DFT results

SevenNet-l3i5 (machine-learned potential) gives neutral antisite Cd on the Mg sublattice (Cd$_{\mathrm{Mg}}$) in trigonal MgCd$_3$Zn$_2$O$_6$ in P3m1, trigonal (48-atom cell, μ$_i$ = μ$_i$(pure element)) a formation energy of 3.12 eV.
DFT (PBEsol) predicts that the (1 0 0) monoclinic ordered In$_{0.6}$Ga$_{0.4}$Sb surface in C2, monoclinic (t$_{film}$ = 10.1 Å) has a surface energy of 0.60 J/m2.
rev-vdW-DF2 predicts that a nanosheet of monoclinic NbWS$_4$ in Cm, monoclinic (thickness of 2 layers) has a cleavage energy of 0.46 J/m2.
PBE0@PBE predicts that a nanosheet of trigonal HfSSe in P3m1, trigonal (layer number N = 1) (remark: doubtful: the k-mesh, or the interpolation on it, may be too coarse) has a calculated band gap of 2.23 eV.
DFT (PBE) predicts that monoclinic ordered Cd$_{0.5}$Zn$_{0.5}$Al$_{0.5}$Ga$_{1.5}$O$_4$ in Cm, monoclinic has a volume of 11.1 Å³/atom.
rev-vdW-DF2 predicts that a nanosheet of 1T-HfS$_2$ (thickness of 3 layers) has an electron affinity of 5.34 eV.
DFT (PBE) gives orthorhombic ScTaH$_2$ in Pmmm, orthorhombic (biaxial ε$_∥$ = -0.75% on (001) ≡ {001}_tet) a density of states within about 0.4 eV of the Fermi level of 0.380 states/eV per atom.
MS2 gives the (0001) alpha-quartz SiO$_2$ surface in P3$_2$21, trigonal (t$_{film}$ = 9.1 Å) an electron affinity of 4.25 eV. In the lab, SiO2 (amorphous) shows an electron affinity of 0.9 eV (298 K).
DFT (LDA) gives neutral antisite Cu on the Ag sublattice (Cu$_{\mathrm{Ag}}$) in trigonal AgCuAl$_3$ in P3m1, trigonal (30-atom simulation cell) a density of states within about 0.4 eV of the Fermi level of 0.308 states/eV per atom.
PBEsol+D3(BJ) predicts that a nanosheet of monoclinic ordered InTe$_{0.5}$Se$_{0.25}$S$_{0.25}$ in Pm, monoclinic (layer number N = 1) has a calculated smallest direct gap of 0.937 eV.
DFT (PBE) gives calcite-type InBO3 in R-3c a volume of 10.9 Å³/atom. In the lab, InBO3 (R-3c) shows a volume of 10.36 Å³/atom (296 K, diffraction).
hybrid DFT (HSE06) predicts that the (010) surface of TiO2 in Pnma (3.7 Å film) has a calculated band gap of 5.11 eV. Measurements on bulk TiO2 (phase not stated) find a band gap of 3.2 eV (bulk).